{"formula": "tetragonal NH4MnF3", "sg": "P-4m2", "xc": "r²SCAN+rVV10", "atomic volume [Å³ per atom]": 8}
{"formula": "orthorhombic Mn3RuH", "sg": "Cmcm", "xc": "r²SCAN", "atomic volume [Å³ per atom]": 11}
{"formula": "CeRuGe", "sg": "P4/nmm", "xc": "r²SCAN", "atomic volume [Å³ per atom]": 21}
{"formula": "fcc caesium", "experiment": "Cs (Im-3m): volume = 110.45 Å³/atom (5 K, diffraction)", "xc": "r²SCAN", "atomic volume [Å³ per atom]": 124}
{"formula": "K2PtS2", "sg": "P-62m", "experiment": "K2PtS2 (Immm): volume = 23.82 Å³/atom (diffraction)", "xc": "r²SCAN+rVV10", "atomic volume [Å³ per atom]": 25}
{"formula": "KFeN", "sg": "P4/nmm", "xc": "r²SCAN+rVV10", "atomic volume [Å³ per atom]": 20}
{"formula": "triclinic Li5Mn4O10", "sg": "P1", "xc": "r²SCAN+U", "atomic volume [Å³ per atom]": 9}
{"formula": "rhombohedral MnRuH3", "sg": "R-3c", "xc": "r²SCAN", "atomic volume [Å³ per atom]": 8}
{"formula": "tetragonal YCuOSe", "sg": "P4/nmm", "xc": "PBE", "atomic volume [Å³ per atom]": 17}
{"formula": "hexagonal Ba5CdGe3", "sg": "P6_3/mcm", "xc": "r²SCAN", "atomic volume [Å³ per atom]": 36}
{"formula": "V3Pt", "sg": "P4/mmm", "experiment": "V3Pt (Pm-3n): volume = 13.95 Å³/atom (diffraction)", "xc": "r²SCAN", "atomic volume [Å³ per atom]": 14}
{"formula": "Na2LiVO4", "sg": "Pc", "xc": "r²SCAN", "atomic volume [Å³ per atom]": 13}
{"formula": "triclinic Ni5V2O9F3", "sg": "P1", "xc": "r²SCAN+rVV10", "atomic volume [Å³ per atom]": 11}
{"formula": "hexagonal Gd3WO6Cl3", "sg": "P6_3/m", "xc": "r²SCAN", "atomic volume [Å³ per atom]": 15}
{"formula": "tetragonal Tm2WO6", "sg": "P4_2/mnm", "xc": "PBE", "atomic volume [Å³ per atom]": 13}
{"formula": "hexagonal Y3Ni2CuGa3", "sg": "P-62m", "xc": "r²SCAN", "atomic volume [Å³ per atom]": 18}
{"formula": "Mn2PCl", "sg": "P4mm", "xc": "r²SCAN+rVV10", "atomic volume [Å³ per atom]": 20}
{"formula": "Hf3Ni3Sb2As2", "sg": "I213", "xc": "r²SCAN", "atomic volume [Å³ per atom]": 17}
{"formula": "monoclinic lithium cobalt orthosilicate", "sg": "Pm", "xc": "r²SCAN+U", "atomic volume [Å³ per atom]": 10}
{"formula": "TlPbVO4", "sg": "Ama2", "xc": "r²SCAN", "atomic volume [Å³ per atom]": 18}
{"formula": "trigonal TlIrTe2", "sg": "P-3m1", "xc": "r²SCAN+rVV10", "atomic volume [Å³ per atom]": 27}
{"formula": "orthorhombic Na2PdSb2", "sg": "Cmcm", "xc": "r²SCAN+rVV10", "atomic volume [Å³ per atom]": 26}
{"formula": "tetragonal scandium orthotantalate", "sg": "I-4m2", "xc": "r²SCAN", "atomic volume [Å³ per atom]": 13}
{"formula": "KPtPb2", "sg": "R-3m", "xc": "r²SCAN+rVV10", "atomic volume [Å³ per atom]": 30}